hexagonal GdCl3, [0001] axis strained uniaxially by -1%; PBEsol; average volume per atom: 23 A^3/atom; vs expt.: unstrained GdCl3 (P63/m): volume 24.09 Å³/atom (diffraction)
β-quartz GeO2, pressure: 8 GPa; PET-OMat-S+D3(BJ) (machine-learned potential); average volume per atom: 15 A^3/atom; vs expt.: GeO2 (P42/mnm) at ambient pressure: volume 9.26 Å³/atom (diffraction)
orthorhombic PbSrHfSnO6 [Pmmm], pressure: 6 GPa; MACE-MPA-0 (machine-learned potential); average volume per atom: 14 A^3/atom
In2AsSb [P3m1], at 4.5 GPa; AM05; average volume per atom: 29 A^3/atom
triclinic Sr5Sb3O12 [P-1], [010] axis strained uniaxially by +0.8%; PBE; average volume per atom: 15 A^3/atom
alpha-Fe; PW91; average volume per atom: 11 A^3/atom; vs expt.: volume 11.64 Å³/atom (10 K, diffraction)
cubic AlCu [Pm-3m], pressure: 6 GPa; r²SCAN; average volume per atom: 12 A^3/atom; vs expt.: AlCu (C2/m) at ambient pressure: volume 14.03 Å³/atom (diffraction)
Na2AuP [Cmcm], -0.5% uniaxial strain along [001]; PET-MAD-S 1.6 (machine-learned potential); average volume per atom: 21 A^3/atom